formula  space group  system  method  remark  result  measured
alpha-SnS  Pnma  +2% biaxial strain in the (100) plane  r2SCAN  -  cell volume per atom 26.1 Å³/atom  unstrained SnS (Pnma): volume 24.54 Å³/atom (diffraction)
Ti2VNi  P4/mmm  -  HSE06  -  formation energy from the elements -0.16 eV per atom  -
ScZn2Sb  I4/mmm  on the lattice of ScAu2Sb  rev-vdW-DF2  -  electronic DOS in a window of about ±0.2 eV centered on the Fermi energy 0.708 states/eV per atom; mean Fermi speed 5.313 10⁵ m/s  -
ordered Ge0.25Si0.75  I-42d  -  LAK  -  theoretical VBM–CBM gap 1.15 eV  -
SO3  P21/c  -  GW (G₀W₀@HSE06)  -  theoretical E_g^dir 9.775 eV  -
Li2NiO2  P-3m1  -  r2SCAN  -  lowest zone-centre optic mode frequency (negative when imaginary) 277.4 1/cm  -
Ca6SnS8  Fm-3m  -  r2SCAN  -  cell volume per atom 24.3 Å³/atom  -
Ga2AlPSb2  Imm2  on the lattice of Ga2AlPAs2  GW (G₀W₀@r2SCAN)  -  theoretical E_g^dir 1.058 eV  -
ordered AlP0.2Sb0.8  R3m  -  rMS-RPBEl  -  m_h* (harmonic average over directions) 0.237 mₑ  -
YCuOSe  P4/nmm  P = 7.5 GPa  N12  without LO-TO splitting  maximum zone-center phonon frequency (no LO-TO splitting) 555 1/cm  -
Ba2SrCl6  P-62m  +4.5% shear strain between [1-100] and [0001]  PBEsol  -  lowest zone-centre optic mode frequency (negative when imaginary) 54.49 1/cm; mean clamped-ion dielectric constant 3.433; static refractive index n(0) averaged over directions 1.853  -
HgSe  P42/mnm  -  r2SCAN  -  formation energy from the elements -0.22 eV per atom  HgSe (sphalerite, F-43m): formation enthalpy -59.413 kJ/mol (298 K)
In3Ga2Al2Sb7  I-4m2  -  r2SCAN  -  electron band mass 0.04 mₑ  -
AgLaZnIn2  I-4m2  -  r2SCAN  -  formation energy from the elements -0.41 eV per atom  -
CaAl2SnO6  R3  -  DD-r2SCANH  -  theoretical E_g^dir 5.825 eV  -
Ti2AlN  R3m  -  PET-OMat-S (machine-learned potential)  -  cell volume per atom 13.3 Å³/atom  -
AuCuSb  F-43m  on the lattice of AuSnSb  HSE06  -  electronic DOS in a window of about ±0.2 eV centered on the Fermi energy 0.371 states/eV per atom; mean Fermi speed 9.186 10⁵ m/s  -
BaCuGa  P4/nmm  -  r2SCAN  doubtful: it relaxed to a cell whose proportions differ from the given one's by over 8%; without LO-TO splitting  maximum zone-center phonon frequency (no LO-TO splitting) 208 1/cm  -
YSc2InN4  Pmmm  +2.25% (010) biaxial strain  r2SCAN  -  cell volume per atom 13.0 Å³/atom  -
ScInSb2Se6  R3m  -  rVV10  -  theoretical VBM–CBM gap 0.23 eV  -
TiNbMoZn  P4mm  -  PET-OMat-S (machine-learned potential)  -  formation energy from the elements -0.15 eV per atom  -
Sn2GeC5  P3m1  -  HISS  -  cell volume per atom 12.2 Å³/atom  -
Zn2GaAl3O8  R-3m  -  HSE06+BSE  -  refractive index at 589 nm including excitonic effects 1.882  -
Hf3In2Al  P4/mmm  -  r2SCAN  -  electron-phonon resistivity at 300 K 16.5 μΩ cm  -
Ba4AsBr4Cl  Immm  -  HSE06  -  theoretical VBM–CBM gap 2.29 eV  -
MgCdZn2O4  P3m1  -  PET-OMat-S+D3(BJ) (machine-learned potential)  -  shear modulus (VRH average) 31.99 GPa; Young's modulus E in the Hill approximation 87.95 GPa; second-order elastic constant C11 157.8 GPa; second-order elastic constant C12 90.50 GPa; second-order elastic constant C13 94.91 GPa; second-order elastic constant C33 177.9 GPa  -
Ti2TaIn  P4/mmm  -  PBEsol  -  theoretical VBM–CBM gap 0.00 eV  -
PtGe3Se4Te4  Cm  -  r2SCAN-L  doubtful: it includes the strain energy of another functional's geometry  formation energy from the elements -0.10 eV per atom  -
CaRuO4  I41/a  +0.5% (001) biaxial strain  MACE-MPA-0 (machine-learned potential)  -  lowest zone-centre optic mode frequency (negative when imaginary) 77.43 1/cm  -
Co9Al2Ga  Immm  -  PBEsol  -  formation energy from the elements -0.18 eV per atom  -
Zn2Hg2SSe3  P3m1  -  PBEsol  -  cell volume per atom 24.7 Å³/atom  -
Li5PS  P4/mmm  +1.6% uniaxial strain parallel to [001]  rev-vdW-DF2  -  cell volume per atom 14.2 Å³/atom  -